Task: estimate the r2SCAN meta-GGA result for ordered In0.4Al0.6As0.6P0.4 [Imm2] (remark: doubtful: it includes the strain energy of another functional's geometry).
Answer: ΔE_f -0.55 eV/atom

Q: What does DFT (PBEsol) give for the (010) surface of MgCdZn2O4 [Amm2] (11.8 Å film)?
A: The workfunction is 5.53 eV.

Q: What does r2SCAN meta-GGA give for the (100) surface plane of LaScTe [P4/nmm] (11.1 Å slab)?
A: The surface energy is 0.87 J/m^2.

Q: What does SevenNet-l3i5+D3(BJ) (machine-learned potential) give for a two-dimensional structure of MoSTe [P63mc] (2 ML)?
A: The energy of cleavage is 0.59 J/m^2.

Q: What does DFT (PBE) give for fcc Ca [Fm-3m] (remark: doubtful: differences from other cells or methods may come from unequal k-meshes, smearings or other settings)?
A: The Voigt–Reuss–Hill shear modulus is 8.25 GPa, the Young's modulus E in the Hill approximation is 21.41 GPa, the C11 is 22.39 GPa, the C12 is 15.28 GPa, the C44 is 14.34 GPa and the Poisson's ratio ν_H in the Hill approximation is 0.298.
Experimentally, it has a shear modulus of 7.38 GPa (348 K), a Young's modulus of 19.6 GPa (α (fcc)), a C11 of 27 GPa, a C12 of 16 GPa (single crystal), a C44 of 16.3 GPa (fcc, single crystal, 295 K) and a Poisson's ratio of 0.3 (polycrystal, 298 K).

Q: What does PW91 give for the (10-10) surface plane of hexagonal cadmium telluride (16.2 Å slab)?
A: The E_vac − E_CBM is 4.32 eV.
As measured, CdTe (zinc blende, F-43m) has an electron affinity of 4.28 eV (300 K).

Q: What does DFT (PBEsol) give for the (001) surface of rock-salt ScN [Fm-3m] (4.5 Å film)?
A: The mean NN distance is 2.114 Å, the film thickness t from the outermost nuclear positions is 2.116 Å and the shortest interatomic distance d_min is 2.114 Å.

Task: estimate the DFT (PBE) result for MnP-type iridium monosilicide.
Answer: lattice parameter a 5.570 Å, b-axis length 3.269 Å, c-axis length 6.308 Å, volumetric mass density 12.74 g/cm³, mean NN distance 2.422 Å and shortest interatomic distance d_min 2.422 Å
In experiments on it, a = 5.558, b = 3.211, c = 6.273 Å (diffraction, on the paper's own axes) and the density is 13.1 g/cm³.

Task: estimate the DFT (PBEsol) result for Cr3Si-type Mo3Os.
Answer: lattice parameter a 4.943 Å
Experimentally, Mo3Os (Pm-3n) has a = 4.968 Å (diffraction).

Task: estimate the MACE-MPA-0 (machine-learned potential) result for a neutral S vacancy (3-fold site) in Sb2S3 [R-3m] (35-atom cell, S-rich) (remark: doubtful: it includes the strain energy of another functional's geometry).
Answer: defect formation enthalpy ΔH_f 0.96 eV

Task: estimate the PBE+D3(BJ) result for Nb_Ta in TaWS4 [P-6m2] (1/4 substitution).
Answer: energy of substitution -0.01 eV

Q: What does SevenNet-0 (machine-learned potential) give for calcium cyanamide (CaCN2) [R-3m]?
A: The volume is 14.9 Å³ per atom.
Measurements on it find a volume of 14.54 Å³/atom (diffraction).